Simulation summary

1. SrZn7O8 (P3m1, No. 156): DFT-HSE06 calculated band gap 2.68 eV
2. Ca3Al3N5 (P-1, No. 2): DFT-HSE06 calculated band gap 3.85 eV
3. Mg3In2S6 (R3, No. 146): DFT-PBEsol calculated band gap 1.55 eV
4. LuWO4 (P2/c, No. 13): r2SCAN+U+rVV10 calculated band gap 1.53 eV
5. SmFe2Ge2 (I4/mmm, No. 139): DFT-r2SCAN (remark: 4f levels left out) calculated band gap 0.00 eV [measured: band gap = 0 eV (metallic, no gap)]
6. Pd5ZnS (P4/mmm, No. 123): DFT-r2SCAN calculated band gap 0.00 eV
7. SrCa3O4 (Pm-3m): r2SCAN0 calculated band gap 6.11 eV
8. sodium orthothioborate (C2/c, No. 15): DFT-HSE06 calculated band gap 3.61 eV
9. MgBeSn2P4 (I-4, No. 82): DD-r2SCANH with spin-orbit coupling calculated band gap 1.95 eV
10. K3TbCl6 (P2_1/c, No. 14): DFT-HSE06 (remark: 4f levels left out) calculated band gap 6.84 eV
11. CuAlSnS4 (P4_122, No. 91): DFT-HSE06 calculated band gap 1.77 eV
12. dicalcium uranate (P2_1/c, No. 14): HSEsol calculated band gap 4.15 eV